Computed values

PBEsol gives Ge7Si3 (space group R3m, no. 160) (+2.4% biaxial strain in the (11-20) plane) a volume per atom of 22.7 Å3/atom.
TM gives MgY3O (space group Pm-3m, no. 221) a volume per atom of 22.4 Å3/atom.
optB86b-vdW gives WMoC (space group P-3m1, no. 164) a volume per atom of 12.5 Å3/atom.
SevenNet-l3i5 (machine-learned potential) gives ilmenite-type NaNbO3 (-1% biaxial strain in the (0001) plane) a volume per atom of 13.3 Å3/atom. In experiments on unstrained NaNbO3 (R-3), the volume is 12.83 Å³/atom (diffraction).